First-principles data

With PW91, we obtain for 3R-LiTiS$_{2}$ (remark: doubtful) a largest local magnetic moment (spin contribution) of 0.001 Bohr magnetons.
Calculations on B3 AlP with GGA-PBE yield a Hill shear modulus of 47.12 GPa, a Young's modulus (Voigt–Reuss–Hill average) of 118.8 GPa, an elastic stiffness constant C$_{11}$ of 125.7 GPa, an elastic stiffness constant C$_{12}$ of 61.26 GPa and an elastic stiffness constant C$_{44}$ of 60.82 GPa.
Calculations on Pb$_{2}$ZrGeO$_{6}$ [Pmm2] with PBE+D3(BJ) yield a volume of 13.8 Å³ per atom.
Calculations on Sn$_{2}$GeTe$_{3}$ [P$\bar{3}$m1] ((0001) in-plane biaxial strain of +1%) with MS2 yield an average of the two in-plane principal stresses (tension taken as positive) of 0.497 GPa.
Calculations on HgZn3Se2Te2 [P3m1] (+3% biaxial strain in the (0001) plane) with PBEsol+U yield a volume of 27.2 Å³ per atom.
Calculations on ordered NaBr$_{0.75}$Cl$_{0.25}$ [Pm$\bar{3}$m] (+2% biaxial strain in (001), no Poisson relaxation) with optB88-vdW yield a direction-averaged hole mass m$_{h}$ (harmonic mean) of 1.112 m_0, an E$_{strain}$ of 3.536 meV atom⁻¹ and an average of the two in-plane principal stresses (tension taken as positive) of 1.050 GPa.
Calculations on SrZrI$_{2}$ [P$\bar{3}$m1] with GGA-PBEsol yield a calculated electronic band gap of 0.00 eV.
With DFT-LDA, we obtain for ordered Mg$_{0.25}$Cd$_{0.125}$Zn$_{0.625}$O [Cm] ((001) in-plane biaxial strain of -0.5%) a volume of 11.9 Å³ per atom.
With DFT-LDA, we obtain for Nb8C5N [Cmmm] a volume of 12.1 Å³ per atom.
With GGA-PBEsol, we obtain for CaMg$_{2}$As$_{2}$ [P$\bar{3}$m1] ((0001) in-plane biaxial strain of +0.8%) an E$_{strain}$ of 1.097 meV atom⁻¹ and an average of the two in-plane principal stresses (tension taken as positive) of 0.977 GPa.
With GGA-PBEsol, we obtain for cubic SrTiO3 [Pm-3m] (+0.8% biaxial strain in the (001) plane) an E$_{strain}$ of 1.700 meV atom⁻¹ and an average of the two in-plane principal stresses (tension taken as positive) of 2.966 GPa.
Calculations on Au3Sn2Cu2Al2 [P3m1] with GGA-PBE (remark: doubtful: it includes the strain energy of another functional's geometry) yield a formation energy per atom of -0.12 eV per atom.
Calculations on Hf$_{2}$V [P$\bar{3}$m1] (under 1 GPa) with GGA-PBE yield a lattice parameter a of 3.142 Å, a unit-cell parameter c of 13.80 Å, a mass density of 11.49 g/cm³, an average nearest-neighbour interatomic distance of 2.803 Å and a mean bond length between the V site and its 12 nearest neighbours of 2.899 Å.
Calculations on BaPbZr$_{2}$O$_{6}$ [Amm2] (under 9 GPa) with HSE06@PBE yield a calculated minimum vertical band gap of 5.282 eV.
With SevenNet-0 (machine-learned potential), we obtain for ZrSi$_{3}$C$_{4}$ [P3m1] a min. optical phonon freq. at Γ (imag. as negative) of 81.92 cm⁻¹.
Calculations on Ir$_{3}$Co [Cmmm] ((001) in-plane biaxial strain of +2.25%) with GGA-PBEsol yield a maximum first-shell bond length around cobalt of 2.714 Å and a strain along the (001) plane normal of -1.116 %.
With GGA-PBEsol, we obtain for ordered Sn$_{0.25}$Ge$_{0.75}$Se$_{0.5}$Te$_{0.5}$ [Pm] ((001) in-plane biaxial strain of -2%) a calculated electronic band gap of 0.00 eV.
Calculations on SiGe [Imm2] (-0.5% biaxial strain in the (001) plane) with GFN1-xTB (tight binding) yield an E$_{strain}$ of 0.458 meV atom⁻¹ and an average of the two in-plane principal stresses (tension taken as positive) of -0.602 GPa.
Calculations on KMnH$_{3}$ [Pm$\bar{3}$m] (ferromagnetic (001) planes stacked antiferromagnetically) with GGA-PBEsol (remark: doubtful) yield an electronic density of states near the Fermi level (within about 0.4 eV) of 0.264 states/eV per atom.
Calculations on CuPt-ordered Ga$_{0.5}$Al$_{0.5}$As with GFN1-xTB (tight binding) yield a min. optical phonon freq. at Γ (imag. as negative) of 43.93 cm⁻¹.
With PET-MAD-S 1.6 (machine-learned potential), we obtain for GaAlNAs [P3m1] ((0001) in-plane biaxial strain of -3%) a volume of 15.8 Å³ per atom.
Calculations on chalcopyrite AgGaS2 [I-42d] with GGA-PBEsol yield an elastic stiffness constant C$_{33}$ of 85.49 GPa, an elastic stiffness constant C$_{44}$ of 26.94 GPa, a Poisson's ratio (Voigt–Reuss–Hill average) of 0.363, a longitudinal sound speed in the polycrystalline material of 4.606 km/s, a shear sound speed (polycrystalline) of 2.137 km/s and a Θ$_{D}$ (elastic) of 260.0 K. When it is measured, the C33 is 75.8 GPa (chalcopyrite, Brillouin scattering), the C44 is 24.1 GPa (tetragonal, single crystal, 298 K), the Poisson's ratio is 0.37 and the Debye temperature is 255 K (single crystal).
Calculations on HgF2 [Fm-3m] with revPBE+D3 yield a Hill shear modulus of 26.71 GPa, a Young's modulus (Voigt–Reuss–Hill average) of 74.57 GPa, a highest Γ-point phonon frequency of the simulation cell of 390.9 cm⁻¹, a Poisson's ratio (Voigt–Reuss–Hill average) of 0.396, a longitudinal sound speed in the polycrystalline material of 4.094 km/s and a shear sound speed (polycrystalline) of 1.701 km/s.
Calculations on Ca$_{6}$HfO$_{8}$ [Fm$\bar{3}$m] with SevenNet-0 (machine-learned potential) yield a volume of 14.8 Å³ per atom.
With DFT-LDA, we obtain for B1 PbTe (uniaxial [001] strain of +1.2%) a volume of 33.0 Å³ per atom. Experiment gives unstrained PbTe (Fm-3m) a volume of 33.60 Å³/atom (diffraction).
Calculations on D023 ZrAl$_{3}$ [I4/mmm] with DFT-LDA yield a volume of 16.5 Å³ per atom. As measured, it has a volume of 17.34 Å³/atom (diffraction).
With PW91, we obtain for VTi$_{2}$ZrN$_{4}$ [P2/m] an electronic density of states near the Fermi level (within about 0.2 eV) of 0.423 states/eV per atom, an electron spin polarization in an energy window around E$_{F}$ of -2.22 % and a largest local magnetic moment (spin contribution) of 0.927 Bohr magnetons.
Calculations on CaPd$_{2}$As$_{2}$ [I4/mmm] ((001) in-plane biaxial strain of -1.5%) with DFT-LDA yield an electronic density of states near the Fermi level (within about 0.2 eV) of 0.407 states/eV per atom.
Calculations on ordered Sn$_{0.5}$Ge$_{0.5}$Se [Pm] with PET-OMat-S (machine-learned potential) yield a volume of 26.6 Å³ per atom.
With DFT-LDA, we obtain for ordered AlP$_{0.75}$As$_{0.25}$ [Pmm2] a calculated minimum vertical band gap of 1.305 eV.
Calculations on wurtzite MgO [P6$_{3}$mc] (sheared by +3.6% between the [1$\bar{1}$00] and [0001] axes) with DFT-LDA yield a direction-averaged hole mass m$_{h}$ (harmonic mean) of 0.990 m_0.
Calculations on NaCl-type CdTe (in the HgTe lattice) with r2SCAN meta-GGA yield an electronic density of states near the Fermi level (within about 0.2 eV) of 0.344 states/eV per atom and a mean carrier speed at the Fermi energy of 4.989 10⁵ m/s.